Calculated properties

Within r2SCAN, molybdenum mononitride (MoN) (R3m) is found to have a magnetic moment of 0.0 μB/atom.
Within r2SCAN disordered spins, Ca<sub>2</sub>ReTcO<sub>6</sub> (P2<sub>1</sub>/c) (transition: Curie) is found to have a mean-field Curie temperature from disordered spins of 1098 K.
Ra<sub>3</sub>Ba<sub>2</sub>Zr<sub>3</sub>O<sub>11</sub> (P4/mmm) was studied in r2SCAN, where its density equals 7.26 g/cm³, its energy above competing phases equals 3 meV/atom and its cohesive energy equals 6.36 eV/atom.
2H-tantalum ditelluride was studied in rev-vdW-DF2, where its formation energy equals -0.3 eV/atom.
TiNiBe (Cmcm) was studied in r2SCAN, where its volume equals 11 Å³/atom.
MnFe4Si3 (Cmcm) was studied in r2SCAN, where its formation energy equals -0.3 eV/atom.
Within r2SCAN, Ti3Fe9Si4 (R-3m) is found to have a volume of 11 Å³/atom.
AuCu3-type GdSn<sub>3</sub> was studied in PBE, where its volume equals 27 Å³/atom. As measured, it has a volume of 25.46 Å³/atom (diffraction).
Within r2SCAN, Li<sub>3</sub>BAs<sub>2</sub>Se<sub>8</sub> (P1) is found to have a volume of 24 Å³/atom.
NaCaSb (P-62m) was studied in r2SCAN, where its theoretical least direct gap equals 1.33 eV.
Mn<sub>7</sub>ThO<sub>12</sub> (Pm) was studied in r2SCAN, where its theoretical band gap equals 0.0 eV.
Within r2SCAN, BaPa<sub>2</sub>O<sub>6</sub> (P6<sub>3</sub>/mcm) is found to have a formation energy of -3.7 eV/atom.